Task: estimate the a learned potential, on a structure that the potential relaxed and DFT didn't result for La₄Ti₃O₁₂ [P1̄].
Answer: volume after relaxation with a machine-learning interatomic potential instead of DFT 12.91 Å³/atom, formation energy from a machine-learning potential on its own relaxed structure without DFT relaxation -3.623 eV per atom and machine-learned force field energy above the hull of competing phases (MLFF-optimised geometry, not optimised by DFT) 52 meV atom⁻¹
In the lab, La4Ti3O12 (R-3) shows a volume of 12.33 Å³/atom (diffraction).

Q: What does HSE06 hybrid DFT give for InAl₂N₃ [P4₂/mnm]?
A: The calculated bandgap energy is 3.38 eV.

Task: estimate the r2SCAN+rVV10 result for Nb5S8F2 [R3m].
Answer: calculated density 4.23 g/cm^3, formation energy with respect to competing phases 43 meV atom⁻¹, crystal binding energy relative to isolated atoms 5.61 eV per atom and D(EF) 0.19 per eV per atom

Q: What does r2SCAN meta-GGA give for Ti₂FeCd₂ [I4/mmm]?
A: The weighted surface energy of the Wulff shape is 1.17 J/m², the fractional area of the dominant set of symmetry-equivalent faces on the Wulff polyhedron is 36 %, the particle flatness (Wulff model) is 1.54, the elongation of the equilibrium crystal shape is 1 and the energy of formation of a 5 nm nanocrystal is 0.084 eV per atom.

Q: What does r2SCAN+rVV10 give for Bi₂Se [P3̄m1]?
A: The magnetic moment is 0.00 μB/atom.

Task: estimate the r2SCAN meta-GGA result for NaCdZn₂GaSe₄S [P2₁2₁2₁].
Answer: magnetic moment 0.00 μB/atom

Q: What does r2SCAN meta-GGA give for NaLi2CaAlSiN4 [Pc]?
A: The calculated bandgap energy is 3.88 eV.

Q: What does r2SCAN meta-GGA give for a H interstitial defect in FeNi₁₁Al₄ [I4/mmm]?
A: The E_bind (single H interstitial) is 0.30 eV, the volume change on inserting one H atom is 1.9 Å³, the net spin moment change of the simulation cell after inserting one hydrogen atom is -0.69 μ_B and the drop in the cell's total magnetization with one H atom added is 0.69 μ_B.

Q: What does r2SCAN meta-GGA give for rubidium hexafluorotungstate(V) [R3̄]?
A: The calculated density is 4.96 g/cm^3, the formation energy with respect to competing phases is 1 meV atom⁻¹ and the crystal binding energy relative to isolated atoms is 4.71 eV per atom.

Q: What does r2SCAN meta-GGA give for the (100) surface of BaPdSnSe4 [I4/mcm]?
A: The surface energy σ is 0.23 J/m².

Q: What does r2SCAN meta-GGA give for Al₅Si₁₈C₂₀PN₄(110) surface [Pm] (remark: may be polar)?
A: The surface energy σ is 3.17 J/m².

Task: estimate the r2SCAN meta-GGA result for CeNiSb [P6₃/mmc].
Answer: average volume per atom 23.0 Å³/atom

Q: What does r2SCAN+U+rVV10 give for titanium pyrophosphate [R3]?
A: The calculated density is 2.89 g/cm^3.
When TiP2O7 (cubic, Pa-3) is measured, the density is 3.106 g/cm³ (x-ray data).

Task: estimate the r2SCAN meta-GGA result for MgHf₄C₃N₂ [R3̄m].
Answer: magnetic moment 0.00 μB/atom

Q: What does HSE06 hybrid DFT give for rhombohedral lanthanum aluminate?
A: The calculated min. direct gap is 5.36 eV.
Experiment gives it a band gap of 5.6 eV (single crystal, optical measurement).

Q: What does HSE06 hybrid DFT give for gallium arsenide [P4₂/mnm]?
A: The calculated min. direct gap is 1.39 eV and the calculated SOC-corrected band gap is 1.23 eV.
In the lab, GaAs (F-43m) shows a band gap of 1.42 eV (300 K, bulk). In the lab, GaAs (zincblende, F-43m) shows a band gap of 1.42 eV (297 K, earlier measurement quoted from literature).

Task: estimate the r2SCAN+rVV10 result for Zn₂GeTe₄ [P3̄m1].
Answer: magnetic moment 0.00 μB/atom

Task: estimate the r2SCAN+rVV10 result for UO2(SO4) [P21/c].
Answer: average volume per atom 14.8 Å³/atom
As measured, it has a volume of 15.08 Å³/atom (diffraction).

Task: estimate the r2SCAN+rVV10 result for Li₆Nb₅WOF₃₅ [P1].
Answer: average volume per atom 11.6 Å³/atom

Q: What does r2SCAN+rVV10 give for Li₂HgSnSe₄ [Pmn2₁]?
A: The calculated bandgap energy is 1.39 eV.
As measured, it has a band gap of 1.93 eV (single crystal).

Q: What does r2SCAN meta-GGA give for ScSn3 [Cmcm]?
A: The magnetic moment is 0.00 μB/atom.

Q: What does r2SCAN meta-GGA give for lanthanum oxide [C2/m]?
A: The G-modulus is 18 GPa and the elastic modulus is 46 GPa.

Task: estimate the r2SCAN+rVV10 result for Ge3F8 [P21/c].
Answer: average volume per atom 13.0 Å³/atom

Q: What does r2SCAN meta-GGA give for TlAuS₂ [P4/mbm]?
A: The G-modulus is 12 GPa and the elastic modulus is 33 GPa.